Calculated properties

According to r²SCAN, Hf₅Co₄Pd(101) (P4/mmm, #123) (slab thickness = 9.2 Å) has a work function of 3.96 eV. At the HISS level, Hf₂NiAsP (P6₃/mmc, #194) shows a density of states within about 0.4 eV of the Fermi level of 0.164 states/eV per atom. According to r²SCAN, lead incorporated on the titanium sublattice in MAX-phase Ti₂GaC (sublattice concentration 1/16) has a lattice constant a of 3.091 Å, a lattice constant c of 13.46 Å, a mean distance from the doped site to its 3 nearest neighbours of 2.534 Å and a change in volume per atom of 2.313 %. According to r²SCAN, Sn substituting for Si (9-fold site) in ScRuSi (P-62m) (1 in 9) has a substitution energy of 1.20 eV. According to r²SCAN, a neutral H interstitial in CsHSe (P-1) (36-atom cell, from the pure elements) has a defect formation energy of 1.32 eV. According to r2SCAN+rVV10, aluminum incorporated on the zinc sublattice (site 2 of 3) in Zn₃S₂Se (P2₁, #4) (sublattice concentration 1/12) has a substitution energy of 1.41 eV. Experimentally, BaSnO3 (Pm-3m) has a volume of 13.87 Å³/atom (diffraction). At the SevenNet-l3i5 (machine-learned potential) level, cubic BaSnO₃ (Pm3̄m, #221) shows a volume of 14.7 Å³/atom. At the PET-OMat-S (machine-learned potential) level, ZnAl(100) (P4/nmm, #129) (slab thickness = 9.8 Å) shows a surface energy of 0.85 J/m2. At the HSE level, GaAlSb₂ (I4̄2d, #122) shows a volume of 29.1 Å³/atom. When bulk Ag2CdSiS4 (Pmn21) is measured, the band gap is 2.56 eV (powder, diffuse reflectance). At the GGA-PBEsol level, Ag₂CdSiS₄(100) (I4̄2m, #121) (slab thickness = 5.5 Å) shows a theoretical band gap of 2.40 eV. According to DFT-LDA, Hg substituting for Cd (site 1 of 3) in Cd3Zn3Se2Te4 (P3m1) (1 in 12) (remark: doubtful: it includes the strain energy of another functional's geometry) has a substitution energy of 0.42 eV. At the r2SCAN+SOC level, nitrogen incorporated on the carbon sublattice (next to 4 Si) in Ta₂TiSi₂C₅ (P3m1, #156) (sublattice concentration 1/15) shows a density of states within about 0.4 eV of the Fermi level of 0.361 states/eV per atom.